| Formula | Symmetry | Case | observed | Method | Remark | Result |
|---|---|---|---|---|---|---|
| trigonal Mg2H2O3 | No. 164 | -1% [11-20] uniaxial strain | - | HSE06+D3 | - | average transverse strain 0.180 % |
| orthorhombic MoP2 | No. 36 | - | - | r2SCAN meta-GGA | doubtful | electron-phonon coupling constant λ 0.178; electron MFP at 300 K 16.38 nm |
| tetragonal Y2HfIn3 | No. 123 | - | - | PET-OMAD-S (machine-learned potential) | - | K0 68 GPa |
| tetragonal CdAg2SnS4 | No. 82 | - | - | OFR2 | - | electron band mass 0.10 m_0 |
| rhombohedral CaIn2P2 | No. 166 | - | CaIn2P2 (P63/mmc): volume = 24.39 Å³/atom (90 K, diffraction) | r2SCAN meta-GGA | - | atomic volume 24.8 Å3/atom |
| rhombohedral Cd4HgSTe4 | No. 160 | - | - | PBEsol+D3 | - | formation enthalpy -0.28 eV atom⁻¹ |
| rhombohedral HgCd3STe3 | No. 160 | - | - | rev-vdW-DF2 | without LO-TO splitting | ω_max(Γ) 252 cm⁻¹ |
| trigonal ordered Mg0.75Zn0.25O | No. 156 | - | - | WC | - | theoretical bandgap energy 2.07 eV |
| trigonal Ga3NPSb | No. 156 | - | - | r2SCAN meta-GGA | - | D(E) averaged from about 0.2 eV below to about 0.2 eV above EF 0.146 states/eV per atom |
| orthorhombic SrSnO3 | No. 74 | applied [001]–[100] shear of +6.75% | unstrained SrSnO3 (perovskite, Pnma): optical gap = 4.06 eV | LC-ωPBE | - | theoretical bandgap energy 9.07 eV |
| GaBNSb | Pmc21 | - | - | GGA-PBEsol | - | D(E) averaged from about 0.2 eV below to about 0.2 eV above EF 0.235 states/eV per atom |
| orthorhombic SeO3 | No. 52 | - | - | GGA-PBEsol | doubtful | low-frequency dielectric constant 15.8 |
| tetragonal Mn2GeSiAs4 | No. 82 | - | - | LAK | not the ground state | net magnetic moment μ 1.25 μB/atom |
| Rb2SnBrCl3I2 | Fmm2 | - | - | r2SCAN meta-GGA | - | electron band mass 0.40 m_0 |
| monoclinic ordered Mg0.6Zn0.4O | No. 12 | -1.5% isotropic strain within the (010) plane | - | HSE06 hybrid DFT | without LO-TO splitting | ω_max(Γ) 594 cm⁻¹ |
| Ba3Au2Cd2As4 | P-3m1 | - | - | HSE06 hybrid DFT | - | atomic volume 27.6 Å3/atom |
| tetragonal Sr2CdO3 | No. 139 | - | - | GGA-PBEsol | - | lowest q = 0 optical phonon frequency ν_opt (minus sign if imaginary) 53.91 cm⁻¹; orientationally averaged electronic relative permittivity εr,∞ 4.841; static refractive index n(0) averaged over directions 2.200 |
| hexagonal ordered InTe0.5Se0.5 | No. 187 | - | - | rVV10 | without LO-TO splitting | ω_max(Γ) 199 cm⁻¹ |
| GaAlN2 | R-3m | at 1.5 GPa | - | r2SCAN meta-GGA | - | lowest q = 0 optical phonon frequency ν_opt (minus sign if imaginary) 194.3 cm⁻¹ |
| LiAg3 | Pm-3m | - | - | rVV10 | - | formation enthalpy -0.14 eV atom⁻¹ |
| monoclinic AgNCS | No. 11 | - | AgNCS (C2/c): volume = 18.00 Å³/atom (293 K, diffraction) | rVV10 | - | atomic volume 19.1 Å3/atom |
| trigonal MgHg2Zn3S6 | No. 156 | - | - | GGA-PBEsol | - | formation enthalpy -0.68 eV atom⁻¹ |
| tetragonal V2Ru | No. 123 | - | - | r2SCAN meta-GGA | without LO-TO splitting | ω_max(Γ) 330 cm⁻¹ |
| orthorhombic ordered Sn0.5Ge0.2Si0.3 | No. 44 | - | - | rev-vdW-DF2 | doubtful: it includes the strain energy of another functional's geometry | formation enthalpy 0.13 eV atom⁻¹ |
| tetragonal B3N2P | No. 119 | - | - | GGA-PBEsol | doubtful | κph ∥ c at 300 K 142.2 W/mK |
| MoV3C4 | Pmm2 | - | - | GFN1-xTB (tight binding) | - | atomic volume 11.1 Å3/atom |
| orthorhombic C4N6 | No. 64 | - | - | HSE06+D3(BJ) | - | theoretical bandgap energy 3.07 eV |
| tetragonal Ni5PdCu2 | No. 139 | - | - | HSE12s | - | theoretical bandgap energy 0.00 eV |
| tetragonal LuInV2O8 | No. 82 | - | - | optB86b-vdW | - | theoretical bandgap energy 1.95 eV |
| tetragonal InAl2PAs2 | No. 119 | -3% axial strain along [110] at fixed cross-section | - | GFN1-xTB (tight binding) | - | ΔE vs. the undeformed cell 5.923 meV per atom; stress along the uniaxial loading direction (positive for tension) -2.759 GPa |
| monoclinic Cu4Ni | No. 12 | - | Cu0.8Ni0.2 (alloy): band gap = 0 eV (metallic, no gap) | HSE06 hybrid DFT | - | theoretical bandgap energy 0.00 eV |
| cubic CoGaSn | No. 216 | - | - | HSE06 hybrid DFT | - | theoretical bandgap energy 0.00 eV |